Calculated properties

PbCl₄ in No. 121, at 4.5 gigapascals
functional: PBEsol+D3(BJ)
volume: 24 Å³/atom
measured: PbCl4 (C2/c) at ambient pressure: volume = 30.40 Å³/atom (150 K, diffraction)

CsTaO₃ in No. 65
functional: hybrid DFT (HSE06)
volume: 15 Å³/atom